Computed values

Calculations on the (1 1 0) face of GeO4Si (I41md) (8.6 Å film) with HSE06@PBE yield a calculated smallest direct gap of 4.874 eV.
With rVV10, we obtain for a 2D sheet of Ge2SSe (P21/m) (2 layers) a conduction band minimum below the vacuum level of 3.60 eV.
With PBE, we obtain for AsGa5P2Sb2 (P1) a ΔEf of -0.27 eV atom⁻¹.
With PBEsol, we obtain for MoRu (P-6m2) a cell volume per atom of 14.3 A^3/atom.
With PBEsol, we obtain for a neutral Zn vacancy in beta-BaZn2As2 (I4/mmm) (25-atom cell) (remark: doubtful) a DOS within ~0.4 eV of EF of 0.288 states/eV per atom.
Calculations on the (010) surface of Ta4WTiC6 (C2/m) (4.7 Å film) with SevenNet-0 (machine-learned potential) yield a surface energy σ of 3.02 J m-2.
Calculations on MnO6Se2 (P21/c) with LAK yield a largest atomic spin magnetic moment of 2.889 μB.
Calculations on a Ni dopant on an Al site (Ni_Al) in Al2Rh (Fm-3m) (1 in 16) with revTPSS (remark: doubtful) yield a DOS within ~0.4 eV of EF of 0.497 states/eV per atom.
With PBE, we obtain for orthorhombic tridymite (SiO2) (C2221) (remark: doubtful: it includes the strain energy of another functional's geometry) a ΔEf of -2.71 eV atom⁻¹. In experiments on SiO2 (alpha quartz, P3121), the formation enthalpy is -910.94 kJ/mol.
With LDA, we obtain for the (001) surface of TiVSi4 (P2/c) (5.8 Å film) a DOS within ~0.2 eV of EF of 0.647 states/eV per atom.
With PBEsol+SOC, we obtain for the (10-10) face of wurtzite GaP (6.6 Å film) a conduction band minimum below the vacuum level of 3.88 eV. Experimentally, GaP (F-43m) has an electron affinity of 3.8 eV.
Calculations on the (11-20) face of La3O6Y (P3m1) (7.7 Å film) with PBEsol yield a surface energy σ of 1.08 J m-2.
Calculations on As3Ga2In4P3 (P1) with LDA yield a calculated HOMO-LUMO energy gap ΔEHL of 0.034 eV.
Calculations on InGa3Se2S2 (Pm) with PBE yield a hole eff. mass (directional harmonic avg.) of 0.271 mₑ.
With MACE-MPA-0 (machine-learned potential), we obtain for the (10-10) face of InN2Sc (R-3m) (3.8 Å film) a surface energy σ of 1.50 J m-2.
Calculations on the (100) surface of ThCu2Si2 (I4/mmm) (6.1 Å film) with LDA (remark: doubtful) yield a DOS within ~0.2 eV of EF of 0.660 states/eV per atom.
Calculations on Sc2Sn2Te5 (Cm) with PBE yield a ΔEf of -0.75 eV atom⁻¹.
Calculations on monoclinic Ga2S3 (Cc) with HSE06@PBE yield a calculated band gap of 2.75 eV. In experiments on Ga2S3 (Cc), the band gap is 3.2 eV.
Calculations on a neutral vacant Bi site (Va_Bi) (site 1 of 2) in Bi2Sb2SeTe5 (Cm) (30-atom cell) with r2SCAN+rVV10 (remark: doubtful: the moment doesn't fit the electron count, so bands are partly filled on this k-mesh) yield a cell spin magnetic moment of 0.656 μB and a largest atomic spin magnetic moment of 0.087 μB.
With PBE0@PBE, we obtain for a 2D sheet of 3R-MoS2 (R3m) (5 layers) a calculated band gap of 1.95 eV.
With PBEsol, we obtain for the (0001) face of NiPt2 (P-3m1) (19.4 Å film) a total magnetic moment per atom of 0.50 μB per atom.
With PBEsol, we obtain for the (110) surface of ZrTiN2 (P4/mmm) (8.9 Å film) (remark: doubtful: it includes the strain energy of another functional's geometry) a surface energy σ of 1.50 J m-2.
Calculations on rhombohedral GeSe with rev-vdW-DF2 yield a calculated smallest direct gap of 0.477 eV. In experiments on GeSe (Pnma), the smallest direct gap is 1.15 eV (single crystal, room-temperature absorption).
Calculations on an In dopant on a Zn site (In_Zn) in kesterite Cu2Se4SiZn (1 in 4) with r2SCAN yield an a-axis lattice constant of 5.588 Å, a unit-cell edge length c of 11.14 Å, a ⟨dNN⟩ (dopant site, 4-fold coordination) of 2.704 Å and a change in cell volume per atom of 2.836 %.